DFT results

At the PBEsol level, the point defect Ti$_\text{Ta}$ in Ta$_2$V$_3$Rh intermetallic [No. 194] (1 in 12) shows a substitution energy of 0.01 eV.
According to r2SCAN, the (100) surface of Pd5Ag7 [C2/m] (12.9 Å film) has a mean nearest-neighbour (NN) spacing of 2.792 Å, a vertical distance between the film's topmost and bottommost nuclei of 11.35 Å and a shortest interatomic distance of 2.744 Å.
At the WC level, TiNb2Zn6 [P6/mmm] shows a DOS within ~0.2 eV of E$_F$ of 0.583 states/eV per atom.
At the MACE-MPA-0 (machine-learned potential) level, the (11$\bar{2}$0) face of niobium cobalt germanide (NbCoGe) [No. 186] (4.0 Å film) shows a specific surface energy of 1.94 J/m2.
According to LDA, the (010) face of uranium chromium nitride (U$_2$CrN$_3$) [No. 71] (3.7 Å film) has a WF of 2.96 eV.
At the PBEsol level, SrNi2Si2 [I4/mmm] shows a DOS within ~0.4 eV of E$_F$ of 0.627 states/eV per atom.
At the PBEsol+DMFT level, Ta substituting for V in V2CrB6 [P6/mmm] (1 in 12) shows a largest lasting magnetic moment of any d shell in the paramagnetic regime of 0.872 μB and a maximum equal-time d-shell moment of 2.079 μB.
According to PBEsol, Co$_2$Cu$_4$Al intermetallic [No. 8] has a DOS within ~0.4 eV of E$_F$ of 0.600 states/eV per atom, a near-E$_F$ spin polarization of -40.64 % and a largest local magnetic moment (spin contribution) of 1.657 μB.
According to vdW-DF-cx, the (001) RhAsTe surface [No. 198] (15.4 Å film) (remark: doubtful: it includes the strain energy of another functional's geometry) has a specific surface energy of 1.25 J/m2.
At the HSE06 level, Fe$_2$RuSn$_3$ intermetallic [No. 74] (remark: doubtful: it includes the strain energy of another functional's geometry) shows a ΔH$_f$ of -0.07 eV/atom.
According to r2SCAN, a (110) film of Sc2PtSn (about 9 Å thick (on the ordered crystal's own axes), with Hf for the outermost Sc) has a WF of 4.01 eV.
According to OFR2, a neutral N vacancy (site 3 of 6) in Hf6ZrCN6 [R3m] (56-atom cell, from the pure elements) (remark: doubtful: it includes the strain energy of another functional's geometry) has a formation energy E$_f$ of 3.71 eV.
According to r2SCAN, a neutral Se vacancy in Cd2SSe [I41/amd] (32-atom cell, from the pure elements) has a formation energy E$_f$ of 2.52 eV.
According to TPSS, a neutral Ge interstitial in GeSi2 [Pmna] (24-atom cell, Si-rich) (remark: doubtful: it includes the strain energy of another functional's geometry) has a formation energy E$_f$ of 3.32 eV.
At the DD-RSH-CAM level, the point defect Vac$_\text{O}^{×}$ (next to 2 Ga and 1 Ta) in gallium tantalum oxide (GaTaO$_4$) [No. 30] (24-atom cell) shows a calculated widest band gap in the vicinity of the Fermi level of 3.693 eV and a calculated gap between the highest occupied and lowest unoccupied levels of 3.693 eV. In the lab, undoped GaTaO4 (P2/c) shows a band gap of 4.61 eV (powder, diffuse reflectance).
According to r2SCAN, the (110) face of Rh$_3$Pd intermetallic [No. 123] (3.8 Å film) has a mean nearest-neighbour (NN) spacing of 2.583 Å, a vertical distance between the film's topmost and bottommost nuclei of 1.961 Å and a shortest interatomic distance of 2.549 Å.